crystal, space group, case, theory, remark, result, experiment
AgRb2AsF6, "Fm-3m, No. 225", fixed Rb2NaAsF6 cell, DD-r2SCANH, -, calculated lowest direct bandgap 6.416 eV, -
AgF3, "R-3c, No. 167", -, r2SCAN meta-GGA, doubtful, D_calc 4.118 g cm⁻³; unit-cell parameter a 5.721 Å, -
L12 Au3Ni, Pm-3m, -, optB86b-vdW, doubtful, DOS within ~0.2 eV of EF 0.747 states/eV per atom; mean Fermi speed 4.372 10⁵ m/s, -
AgIrS2, R-3m, -, MACE-MPA-0 (machine-learned potential), -, C44 7.42 GPa; polycrystalline Poisson's ratio ν (Hill average) 0.383, -
V6Mo3AlZn2, Immm, -, DFT (PBEsol), -, bulk modulus B0 197 GPa, -
Ni4CaO8, "R-3m, No. 166", -, HSE03, doubtful, calculated bandgap 1.4 eV, -
PtTaGe, "P2_1/m, No. 11", fixed VPtGe cell, HSE06 hybrid DFT, -, lowest optical-branch frequency at the BZ center (negative for an imaginary mode) 92.07 cm^-1, -
BaMnSb, P4/nmm, -, DFT-LDA, not the ground state; doubtful: it includes the strain energy of another functional's geometry, formation energy from the elements -0.2 eV/atom, -
PbSnGe3Si3, "Pm, No. 6", (001)-plane biaxial strain: -0.8%, SevenNet-0 (machine-learned potential), -, volume 26 Å³/atom, -
VZrP, "P-62m, No. 189", -, AM05, -, formation energy from the elements -1.1 eV/atom, -
ZnCuBa2Ge2, "P-6m2, No. 187", fixed Ba2CuZnSn2 cell, r2SCAN meta-GGA, doubtful, phonon-limited electrical resistivity ρc at 300 K 4449 μΩ-cm, -
Nb3Ti, "Fm-3m, No. 225", -, r2SCAN meta-GGA, -, volume 18 Å³/atom, -
BiLi6KO6, "R-3m, No. 166", -, DFT (PBEsol), -, calculated lowest direct bandgap 1.708 eV, -
ordered In0.6Ga0.4P0.4Sb0.6, "C2, No. 5", (010)-plane biaxial strain: +1.6%, DFT (PBEsol), -, lowest optical-branch frequency at the BZ center (negative for an imaginary mode) 57.40 cm^-1, -
ordered Cs0.25Rb0.25Li0.5Br0.75Cl0.25, "Amm2, No. 38", -, r2SCAN meta-GGA, -, volume 32 Å³/atom, -
MgGeO3, "C2/m, No. 12", -, r2SCAN meta-GGA, -, calculated lowest direct bandgap 3.599 eV, "MgGeO3 (Pbca): optical gap = 5.68 eV (polycrystal, 295 K, diffuse reflectance)"
V2Nb4C3, "P31m, No. 157", -, HSE06 hybrid DFT, -, calculated bandgap 0.0 eV, -
GaZnCoAg, "F-43m, No. 216", -, PBEsol+DMFT, -, largest paramagnetic-state d-shell local moment at long times 0.543 μB; largest equal-time local magnetic moment of any d shell 1.434 μB; m*/m_band 1.822, -
CoKO2, "P4/nmm, No. 129", (001)-plane biaxial strain: -2%, DFT (PBEsol), not the ground state; without LO-TO splitting, highest phonon wavenumber at q = 0 (without LO–TO splitting) 734 cm^-1, -
Mg2SnSiP4, I-4, -, DFT-LDA, -, volume 22 Å³/atom, -
GaSc2YN4, "Pm, No. 6", -, HSE06 hybrid DFT, -, calculated lowest direct bandgap 2.833 eV, -
Sn3Ca2O8, "C2/m, No. 12", [010] axis strained uniaxially by +1%, PET-OMAD-S (machine-learned potential), -, E(ε) − E(0) 0.705 meV atom⁻¹; uniaxial stress (tension positive) 1.615 GPa, -
Os2TiGe, "Fm-3m, No. 225", -, DFT-LDA, -, formation energy from the elements -0.4 eV/atom, -
1T-TiTe2, P-3m1, +1% uniaxial strain along [1-100], SCAN+rVV10, -, volume 27 Å³/atom, unstrained TiTe2 (P-3m1): volume = 26.76 Å³/atom (diffraction)
BiSrBS4, "C2/m, No. 12", -, r2SCAN meta-GGA, -, average electronic part of the relative permittivity 6.133; zero-frequency electronic refractive index (directional average) 2.477, -
La2C, P4/mmm, -, DFT (PBEsol), -, DOS within ~0.2 eV of EF 0.847 states/eV per atom; mean Fermi speed 3.732 10⁵ m/s; polycrystalline shear modulus in the Voigt-Reuss-Hill approximation 32.70 GPa; VRH-averaged elastic modulus E 83.80 GPa; C11 116.2 GPa; C12 35.31 GPa, -
Li5NBr2, "Immm, No. 71", -, r2SCAN meta-GGA, -, lowest optical-branch frequency at the BZ center (negative for an imaginary mode) 81.93 cm^-1; average electronic part of the relative permittivity 3.451; zero-frequency electronic refractive index (directional average) 1.858, -
YScAl2N4, R3m, -0.8% biaxial strain in the (10-10) plane, r2SCAN-L, -, calculated lowest direct bandgap 1.462 eV, -
Na2GeBr2Cl2, "Cmmm, No. 65", [010] axis strained uniaxially by +1%, r2SCAN meta-GGA, -, unit-cell parameter a 7.899 Å; length of lattice vector b 12.01 Å; c 3.978 Å; D_calc 3.074 g cm⁻³; average distance from each atom to its closest neighbor 2.768 Å; shortest bond length from Br to its first coordination sphere 2.815 Å, -
ordered Mg0.5Zn0.5Te, "P-4m2, No. 115", (001)-plane biaxial strain: -1.5%, DD-RSH-CAM, -, calculated lowest direct bandgap 3.032 eV, -
CuAuLaCa, "P3m1, No. 156", fixed CaLaIrCu cell, HSE06 hybrid DFT, -, DOS within ~0.2 eV of EF 0.666 states/eV per atom; mean Fermi speed 3.682 10⁵ m/s, -
HgZn2Mg3S6, "P3m1, No. 156", -, DFT (PBEsol), -, Debye temperature from elastic wave velocities 276.9 K, -